Simulation summary

crystal  space group  system  experiment  theory  remark  cell volume per atom [Å³ per atom]
tetragonal SrZrO3  I4/mcm  +1.2% biaxial strain in the (001) plane  unstrained SrZrO3 (Pnma): volume 13.79 Å³/atom (diffraction)  CHGNet 0.3.0+D3(BJ) (machine-learned potential)  -  14
TmNiP  F-43m, No. 216  -  -  DFT (PBEsol)  -  17
V2Se5  I4/mmm, No. 139  at 6 GPa  -  PET-OMat-S (machine-learned potential)  -  29
CdSnSb2  P3m1  +1% uniaxial strain along [0001]  -  DFT (r2SCAN)  -  35
WMoTe4  Cm, No. 8  -1% biaxial strain in the (100) plane  -  rev-vdW-DF2  -  25
Co2Ni3Si10  R-3m  -  -  GFN1-xTB (tight binding)  -  14
Co3Sn2  R-3m, No. 166  +1.5% biaxial strain in the (0001) plane  -  DFT (PBE)  doubtful  16
PZO  Amm2, No. 38  at 6 GPa  PbZrO3 (Amm2) at ambient pressure: volume 14.36 Å³/atom (diffraction)  DFT (PBEsol)  -  14
Na2Sb2TeSe3  Pm  -3% biaxial strain in the (001) plane  -  PET-OMat-S (machine-learned potential)  -  27
NiAg2In  P3m1, No. 156  at 8 GPa  -  RPBE  -  17
AgNbN2  R-3m, No. 166  -  -  DFT (PBE)  -  13
W2Se3S  Cm, No. 8  +2.4% biaxial strain in the (001) plane  -  r2SCAN+rVV10  -  21
Ba3ZrTi2O9  P4/mmm, No. 123  -  -  MACE-MPA-0 (machine-learned potential)  -  14
AgCuRu2  Pmmm, No. 47  -  -  DFT (PBEsol)  -  14
Y2SbTe2S  P-3m1, No. 164  -  -  DFT (PBE)  -  28
niobium phosphide  P-6m2, No. 187  -  -  PW91  -  16
W2Mo2Se3Te5  Pm, No. 6  +1.5% biaxial strain in the (001) plane  -  r2SCAN+D3(BJ)  -  24
HfSnSe4  Imma, No. 74  -  -  MACE-MPA-0 (machine-learned potential)  -  28
Ge2Sc2S2Te3  Cm  at 6 GPa  -  PET-OMAD-S (machine-learned potential)  -  23
PbCd2SeTe2  Imm2, No. 44  at 6 GPa  -  SevenNet-0 (machine-learned potential)  doubtful: it relaxed to a cell whose proportions differ from the given one's by over 8%  33
Tl2SnF6  P-3m1, No. 164  -  -  WC  -  17
zinc sulphide  P3m1, No. 156  -1.2% biaxial strain in the (0001) plane  unstrained ZnS (16-layer polytype, P63mc): volume 19.78 Å³/atom (diffraction)  MACE-MPA-0 (machine-learned potential)  -  20
BaSnO2S  P4/mmm, No. 123  at 4 GPa  -  PBE+D3  -  18
TaSiC2  P63mc  -  -  SevenNet-l3i5 (machine-learned potential)  -  12
Bi3Sb2Te5  R-3m, No. 166  at 6 GPa  -  DFT (PBE)  doubtful: it relaxed to a cell whose proportions differ from the given one's by over 8%  30
In2AsP  P-4m2, No. 115  -  -  r2SCAN+D3(BJ)-ATM  -  27
ScAlN2  P3m1, No. 156  at 5 GPa  -  DFT (PBE)  -  12
Sr2MgReSe6  Fm-3m, No. 225  -  -  DFT (r2SCAN)  -  26
cubic TiS2  Fd-3m  +0.75% biaxial strain in the (001) plane  unstrained TiS2 (C2/m): volume 39.12 Å³/atom (diffraction)  GFN1-xTB (tight binding)  -  19
BaSrHfSnO6  F-43m, No. 216  -  -  DFT (r2SCAN)  -  14
Mg2PbGeO4  Cm, No. 8  -  -  DFT (LDA)  doubtful: the cell isn't fully relaxed  12
spinel cobalt gallate  -  -  -  SevenNet-l3i5 (machine-learned potential)  not the ground state  11